Calculated properties

According to DFT (PBE), In3AlSb3As [#47] (uniaxially strained by +1.6% along [100], zero transverse strain) has a mean distance to the nearest neighbour of 2.885 Å, a shortest distance from Al to its first shell of neighbours of 2.862 Å and a longest distance from Al to its first shell of neighbours of 2.941 Å.
According to HSE06 hybrid DFT, a sheet of HfTiS2Se2 (+1.5% uniaxial strain along a shortest lattice vector, other dimensions held) has an electron affinity of 5.13 eV.
According to r²SCAN+D3(BJ), CuAu-ordered GaAlN2 [#115] (+4.5% [110]/[001] shear strain) has a calculated smallest direct gap of 3.340 eV.
At the DFT (PBE) level, HfGa2 [#191] (remark: doubtful: the cell is unstable against strain in DFT) shows an elastic constant C11 of 132.2 GPa, an elastic constant C12 of 71.54 GPa, an elastic constant C13 of 123.9 GPa, an elastic constant C33 of 81.47 GPa and an elastic constant C44 of 58.51 GPa.
According to SCAN, Cu3Au-type NiPt3 (under biaxial strain of -3.6% in the (110) plane) (remark: doubtful) has an energy relative to the unstrained cell of 15.31 meV/atom.
At the revPBE+D3(BJ) level, GeSi3O8 [C2/m] (+1% biaxial strain in the (100) plane) shows a mean electron effective mass of 0.42 electron masses.
At the DFT (PBE) level, Mg3Zn2O5 [C2/m] (+1.6% biaxial strain in the (001) plane, other dimensions held) shows a mean distance to the nearest neighbour of 2.139 Å, a shortest distance from Mg to its first shell of neighbours of 2.118 Å and a longest distance from Mg to its first shell of neighbours of 2.170 Å.
At the MACE-MPA-0 (machine-learned potential) level, VMn3O8 [#47] (under biaxial strain of +1.5% in the (010) plane, other dimensions fixed) shows an energy relative to the unstrained cell of 4.530 meV/atom and a mean in-plane stress, positive in tension of 4.631 GPa.
At the rigid-ion Morse (force field) level, MgZn5O6 [P3m1] (-1% biaxial strain in the (0001) plane) shows a volume of 11.6 Å³ per atom.
At the HSE06 hybrid DFT level, NbWO5 [#26] shows a calculated band gap of 0.00 eV.
According to DFT (PBEsol), C40 tantalum disilicide (under biaxial strain of -2.25% in the (11-20) plane) has a lattice constant a of 4.698 Å, a lattice constant c of 6.407 Å, a density of 9.491 g/cm³, a mean distance to the nearest neighbour of 2.518 Å, a shortest distance from Si to its first shell of neighbours of 2.500 Å and a longest distance from Si to its first shell of neighbours of 3.318 Å. In the lab, unstrained TaSi2 (CrSi2 type, P6222) shows a = 4.783 Å. In the lab, unstrained TaSi2 (P6222) shows a density of 9.1 g/cm³ (ceramic, 298 K).
At the SevenNet-0 (machine-learned potential) level, sodium lanthanum titanate (NaLaTi2O6) [#123] (remark: without LO-TO splitting) shows a highest zone-center phonon frequency of 724 cm⁻¹.
According to DFT (PBE), an ultrathin sheet of CuGaBr4 (in-plane strain: +4%, biaxial) has an ionization potential of 5.34 eV.
According to MACE-MPA-0 (machine-learned potential), Hf2ZrTiO8 [#121] (under biaxial strain of +1% in the (001) plane) has an energy relative to the unstrained cell of 3.527 meV/atom and a mean in-plane stress, positive in tension of 4.982 GPa.
At the PBE+D3(BJ) level, HfPtS4 [C2/m] shows a mean distance from the Pt site to its 6 nearest neighbours of 2.423 Å.
At the RPBE level, an ultrathin sheet of Mo2SSe3 (uniaxial Δa/a0 = +4%, with a the shortest lattice vector) shows an energy relative to the unstrained cell of 14.06 meV/atom and a uniaxial stress, positive in tension of 3.455 N/m.
At the HSE06@PBE level, W5S6Se4 [Cm] shows a calculated band gap of 1.51 eV.
At the DFT (PBE) level, TaNbNi6 [#25] (under biaxial strain of +1.5% in the (100) plane) shows a density of states within about 0.2 eV of the Fermi level of 0.665 states/eV per atom, an energy relative to the unstrained cell of 6.400 meV/atom and a mean in-plane stress, positive in tension of 5.471 GPa.
At the rev-vdW-DF2 level, h-BN [P63/mmc] (-3% biaxial strain in the (0001) plane) shows a volume of 8.4 Å³ per atom. As measured, unstrained BN (P63/mmc) has a volume of 9.04 Å³/atom (diffraction).
At the PET-OMAD-S (machine-learned potential) level, BST 50/50 (BaSrTi2O6) [#99] (under uniaxial strain of +2.4% in the [100] direction) shows a lowest optical phonon at the zone centre (negative if imaginary) of -211.3 cm⁻¹.
At the Stillinger-Weber (force field) level, a sheet of WMoSe4 (-2% biaxial strain in its plane) shows a lowest optical phonon at the zone centre (negative if imaginary) of 122.1 cm⁻¹.
At the PET-OMat-S (machine-learned potential) level, D019 MgCd3 shows a volume of 22.0 Å³ per atom. Experimentally, it has a volume of 21.22 Å³/atom (diffraction).
According to Stillinger-Weber (force field), wurtzite cadmium(II) sulfide [#186] (under biaxial strain of +3% in the (0001) plane, other dimensions fixed) (remark: without LO-TO splitting) has a highest zone-center phonon frequency of 364 cm⁻¹. In the lab, CdS (F-43m) shows a highest zone-centre phonon of 246 cm⁻¹ (film, 4.1 nm, 100 K, in situ resonant Raman).
At the DFT (PBEsol) level, LiLaZn4Ge4 [#99] (under uniaxial strain of +3% in the [110] direction) shows a density of states within about 0.2 eV of the Fermi level of 0.198 states/eV per atom, an energy relative to the unstrained cell of 2.809 meV/atom and a uniaxial stress, positive in tension of 2.170 GPa.